Calculated properties

In2TeSe (R3m), sheet, 2 layers by PBE+D3(BJ) (remark: doubtful) => E_vac − E_CBM 4.30 eV
ordered Hf0.5Zr0.5N (11-20) (P-6m2, hexagonal), d_slab = 9.5 Å by DFT (LDA) (remark: doubtful: it includes the strain energy of another functional's geometry) => surface formation energy 3.08 J/m²
SnGe2 (11-20) (P3m1, trigonal), film thickness: 8.5 Å, termination: H by DFT-PBEsol => calculated energy gap 0.69 eV
Sr2TeS (P4/mmm) by DFT-PBE => mean clamped-ion dielectric constant 5.492, isotropically averaged refractive index n(λ → ∞) 2.344
NbSn2S6 (P-3m1, trigonal), sulfur-site selenium (SeS) (site 1 of 3), 1/24 substitution by DFT (r2SCAN) (remark: doubtful: it includes the strain energy of another functional's geometry) => energy of substitution 0.25 eV
MgTa2O6 (Pmn21, orthorhombic) by HSEsol => calculated widest gap in the density of states around EF 4.603 eV, calculated gap between the highest occupied and lowest unoccupied levels 4.603 eV [measured: MgTa2O6 (P42/mnm): optical gap 4.28 eV (at an unstated temperature, from the absorption edge in transmission, on a single crystal)]
SnO2 (I4/m, tetragonal) by DFT-PBE => unit-cell parameter a 10.81 Å, length of lattice vector c 3.233 Å, mass density 5.296 g/cm³, average nearest-neighbor distance ⟨dNN⟩ 2.085 Å, minimum atomic pair distance r_min 2.075 Å [measured: SnO2 (cassiterite (rutile type), P42/mnm): density 6.8 g/cm³]
SnSTe (P3m1), Ga substituting for Sn (site 2 of 4), 8.33% Ga by r2SCAN+D3(BJ) => unit-cell parameter a 3.862 Å, length of lattice vector c 25.97 Å, mean dopant-site bond length (CN = 6) 2.852 Å, per-atom volume change ΔV/V0 1.100 %